Calculated properties

Within DFT-r2SCAN, SrBa2PbTe4 (P2/m) (remark: without LO-TO splitting) is found to have a top optical phonon of 128 cm⁻¹.
Within PET-OMAD-S (machine-learned potential), AuAgC4N4 (P2/c) (remark: doubtful: it relaxed to a cell whose proportions differ from the given one's by over 8%) is found to have a shear modulus (Hill average) of 7.07 GPa, a Young's modulus (Hill average) of 18.96 GPa, a Poisson's ratio (Hill average) of 0.340, a longitudinal speed of sound in a polycrystal of 2.879 km/s, a transverse speed of sound in a polycrystal of 1.416 km/s and an elastic Debye temperature of 176.6 K.
Sb4AlP5 (I-4m2) was studied in DFT-r2SCAN, where its volume equals 26.1 Å³ per atom.
BiAlCl6 (R-3) was studied in BEEF-vdW, where its bulk modulus equals 27 GPa.
Pb2HgZnSe4 (Pm) was studied in SCAN+rVV10 (remark: doubtful: it includes the strain energy of another functional's geometry), where its energy of formation equals -0.38 eV per atom.
Within DFT-PBEsol, SnGe2SiO8 (Cmmm) (uniaxially strained by -1.6% along [010]) is found to have a hole mass (harmonic mean over directions) of 1.346 m_e, an energy relative to the unstrained cell of 3.673 meV/atom and a uniaxial stress, positive in tension of -7.248 GPa.
HfTi2N2 (Immm) was studied in optB88-vdW, where its energy of formation equals -1.79 eV per atom.
Within PET-OMat-S (machine-learned potential), WRuNiSi3 (R3m) is found to have an energy of formation of -0.14 eV per atom.
Within DFT-PBEsol, oP10-iron tetraboride is found to have a volume of 7.0 Å³ per atom. Measurements on it find a volume of 7.28 Å³/atom (diffraction).
Within DFT-PBEsol, Cu2InGaO4 (R-3m) is found to have a bulk modulus of 146 GPa.
Within SevenNet-l3i5 (machine-learned potential), Ba4Zn2PNAs2 (Pm) ((001) biaxial strain, ε = -0.5%) is found to have a volume of 29.8 Å³ per atom.
Ga2B3NAs4 (R3m) (same cell size and shape as Ga2B3NP4) was studied in DFT-r2SCAN, where its calculated band gap equals 0.00 eV.
C15 TaCo2 (Fd-3m) was studied in DFT-PBEsol, where its energy of formation equals -0.26 eV per atom.
Ru2Ir9Co (P4/mmm) ((001) biaxial strain, ε = -1.2%) was studied in DFT-r2SCAN (remark: doubtful), where its net moment equals 0.19 μB per atom.
Bi9Se4S2 (P-1) was studied in DFT-PBEsol, where its volume equals 28.4 Å³ per atom.
Ga2STe2 (Imm2) (-0.75% biaxial strain in the (100) plane) was studied in DFT-HSE06, where its volume equals 29.0 Å³ per atom.
copper germanium telluride (Immm) was studied in DFT-r2SCAN, where its density equals 7.297 g/cm³, its mean distance to the nearest neighbour equals 2.771 Å, its lattice constant a equals 3.973 Å, its lattice constant b equals 5.622 Å, its lattice constant c equals 11.87 Å and its mean distance from the Cu site to its 6 nearest neighbours equals 2.781 Å. Measurements on Cu2GeTe3 (cubic, F-43m) find a density of 6.14 g/cm³.
Within BLYP, LaFeCN (P4/nmm) (at 15 GPa) is found to have a density of states within about 0.2 eV of the Fermi level of 0.369 states/eV per atom.
Pb2Nb2O7 (C2/m) was studied in DD-PBE0, where its calculated smallest direct gap equals 4.303 eV.
Within DFT-r2SCAN, BaMnSb2O8 (C2/m) (same cell size and shape as BaMnAs2O8) is found to have a net moment of 0.25 μB per atom.
Within DFT-r2SCAN, MgZrPd2 (Fm-3m) is found to have an energy of formation of -0.71 eV per atom.
Mn2FeCoO4 (I-4) was studied in BEEF-vdW (remark: not the ground state), where its net moment equals 1.92 μB per atom.
Within AM05, Nb4MnRu (Amm2) (remark: doubtful: it includes the strain energy of another functional's geometry) is found to have an energy relative to the Pmmn order of 2.027 meV/atom.
BaCd2P2 (P-3m1) ((11-20) biaxial strain, ε = -3%) was studied in DFT-r2SCAN, where its lowest optical phonon at the zone centre (negative if imaginary) equals 72.56 cm⁻¹.